| formula | space group | system | method | result | experimental value |
|---|---|---|---|---|---|
| KHgAuSnTe4 | C2 | - | HSE06 | computed minimum direct energy gap 1.45 eV | - |
| Ru2HfSi | Fm-3m | - | r2SCAN+rVV10 | bulk modulus B 253 GPa | - |
| Hf2SiAsTe2 | P-4m2 | - | r2SCAN | net magnetic moment μ 0.00 μB/atom | - |
| Pd4Au4Sb | I4/mmm | spin-orbit: if heavy | the Boltzmann equation for a metal (on r2SCAN's electron-phonon coupling, with PBEsol's spin-orbit correction) | phonon-limited electrical resistivity at 300 K (r2SCAN, including any spin-orbit correction) 18.07 uOhm cm; ρ_ph(300 K) along the best-conducting direction (r2SCAN, SOC-corrected where applicable) 14.02 uOhm cm; resistivity along the most resistive direction divided by that along the least resistive (r²SCAN, any spin-orbit correction included) 1.51; r2SCAN electron mean free path at 300 K, including any spin-orbit correction 11.2 nm; τ_Drude (300 K, r2SCAN, SOC-corrected where applicable) 16.2 fs; r2SCAN resistivity of a square wire of width 8 nm at 300 K, including any spin-orbit correction 29.4 uOhm cm | - |
| Sr2LaAlGe2O9 | Cmcm | - | HSE06 | computed minimum direct energy gap 5.16 eV | - |
| Zr3Al2SiN | Fd-3m | - | r2SCAN | ΔE_f -0.89 eV/atom | - |
| Ta3Ir4In2Sb3 | P-43m | - | r2SCAN+rVV10 | bulk modulus B 185 GPa | - |
| C49 titanium disilicide | - | - | r2SCAN | shear modulus G 116 GPa; Young's modulus 270 GPa | TiSi2 (C49, Cmcm): Young's modulus 142 GPa (film, wafer curvature); TiSi2 (Fddd): shear modulus 116.9 GPa (single crystal, Hill average of Nakamura's measured elastic constants) |